Simulation summary

In the lab, SnO2 (rutile, P42/mnm) shows a highest zone-centre phonon of 777 cm⁻¹ (single crystal, B2g mode). PET-OMat-S (machine-learned potential) predicts that pyrite-type tin(IV) oxide (remark: without LO-TO splitting) has a highest zone-center phonon of 608 cm⁻¹. GFN1-xTB (tight binding) predicts that a sheet of C (+2% uniaxial strain in its plane, at right angles to a shortest lattice vector) (remark: without LO-TO splitting) has a highest zone-center phonon of 1481 cm⁻¹. PBEsol predicts that a 2D sheet of WSSe (remark: without LO-TO splitting) has a highest zone-center phonon of 419 cm⁻¹. Experiment gives SiO2 (P42/mnm) a highest zone-centre phonon of 966.2 cm⁻¹ (Raman). PBE predicts that fluorite-type silicon(IV) oxide (space group Fm-3m) (remark: without LO-TO splitting) has a highest zone-center phonon of 602 cm⁻¹. MACE-MPA-0 (machine-learned potential) predicts that CsInOS (space group Pmm2) (remark: without LO-TO splitting) has a highest zone-center phonon of 334 cm⁻¹. SevenNet-0 (machine-learned potential) predicts that In2GeSnO7 (space group Cm) (remark: without LO-TO splitting) has a highest zone-center phonon of 871 cm⁻¹. MACE-MPA-0 (machine-learned potential) predicts that CaCeZr2O7 (space group Imma) (remark: without LO-TO splitting) has a highest zone-center phonon of 742 cm⁻¹. r²SCAN gives a 2D sheet of MoReS4 (remark: without LO-TO splitting) a highest zone-center phonon of 424 cm⁻¹.